DFT results

## tetragonal barium disulfide (BaS2) (I4/mcm), +1% (001) biaxial strain
hybrid DFT (HSE06) results
theoretical bandgap: 2.36 eV
observed: BaS2 (C2/c): band gap = 2.7 eV (film, 295 K, optical transmission)

## BaPb3Se4 (Cmmm)
hybrid DFT (HSE06) results
lowest optical phonon frequency at Γ (imaginary shown as negative): -46.73 cm^-1

## trigonal Zr3TiBi2As2 (P3m1)
DFT (r2SCAN) results
E_f: -0.90 eV per atom

## trigonal BaIrSiO6 (P312), [11-20] axis strained uniaxially by -2%
DFT (r2SCAN) results
theoretical bandgap: 0.00 eV

## rhombohedral CaZnPH (R-3m)
PBEsol on HSE06 bands+SOC results
mean mobility of electrons over crystal directions at room temperature: 160.8 cm²/Vs
300 K electron mobility parallel to the basal plane: 170.2 cm²/Vs
electron mobility μe in the c direction at room temperature: 141.9 cm²/Vs
p-type carrier mobility at room temperature (orientational average): 270.9 cm²/Vs
hole mobility perpendicular to the c axis at room temperature: 259.4 cm²/Vs
μh,c (300 K): 294.1 cm²/Vs

## tetragonal Ni5GeAl (P4/mmm)
DFT (PBEsol) results
elastic constant C33: 175.7 GPa
elastic constant C44: 109.2 GPa
νH: 0.346
longitudinal wave speed cL in a polycrystal: 5.590 km s⁻¹
shear sound speed (polycrystalline): 2.714 km s⁻¹
ΘD (elastic): 397.1 K

## monoclinic NaTlTeSe4 (Cm)
MACE-MPA-0 (machine-learned potential) results
remark: without LO-TO splitting
highest-frequency Γ mode without LO–TO splitting: 207 cm^-1

## monoclinic InGaBAlP4 (Pm)
hybrid DFT (HSE06) results
cell parameter a: 6.559 Å
lattice constant b: 3.758 Å
lattice parameter c: 6.644 Å
density ρ: 3.737 g/cc
mean nearest-neighbour distance: 2.202 Å
β angle of the conventional unit cell: 110.1 deg